First-principles data

Compound; Space group; System; Method; Result; measured
HfO6PbSr2; Fm-3m; -; r2SCAN; theoretical minimum vertical band gap 3.192 eV; -
Cu; Fm-3m; -; PBEsol; cell volume per atom 11 Å^3/atom; volume 11.81 Å³/atom (diffraction)
FeKO6Ti2; P4/mmm; -; HSE06; maximum spin magnetic moment on a single atom 4.181 Bohr magnetons; -
Na4AuCuP2; C2/m; +1.5% biaxial strain in the (100) plane; PBE; "maximum first-shell bond length around phosphorus 2.411 angstrom; out-of-plane strain ε_⊥ for the (100) orientation -0.961 %"; -
C40 CrSi2; P6_222; uniaxially strained by +2% along [0001]; PBEsol; "a 4.348 angstrom; c 6.442 angstrom; D_calc 5.108 g/cm3; average nearest-neighbor distance ⟨d_NN⟩ 2.487 angstrom; minimum first-shell distance around Cr 2.488 angstrom; maximum first-shell bond length around chromium 2.513 angstrom"; unstrained CrSi2 (C40, P6222): a = 4.43, c = 6.36 Å, density 4910 kg/m³
wurtzite AlAs; P6_3mc; (0001) plane strained biaxially by +3%; PBEsol; lowest zone-center optical phonon frequency (negative if imaginary) 68.28 cm⁻¹; -
Hf2NbO8Sc; Cmm2; -; LDA; cell volume per atom 12 Å^3/atom; -
W2CoAl5; P4/mmm; +1.5% uniaxial strain along [100], other dimensions held; PBEsol; net magnetic moment μ 0.2 μ_B/atom; -
CdS5Zn4; R3m; (10-10) plane strained biaxially by -2.4%; PBEsol; conduction-band effective mass 0.16 m0; -
PdAg3Cu2Sn2; Pm; -; PET-MAD-S 1.6 (machine-learned potential); cell volume per atom 17 Å^3/atom; -
Bi2GaInO6; P-6m2; -; rSCAN; harmonic average of the effective mass of holes over crystal directions 1.357 m0; -
Sb2SeTe2; C2/m; -; PBE+D3(BJ); "a 15.11 angstrom; cell length b 4.155 angstrom; c 9.331 angstrom; D_calc 6.574 g/cm3; average nearest-neighbor distance ⟨d_NN⟩ 2.810 angstrom; conventional unit cell angle β 94.77 deg"; -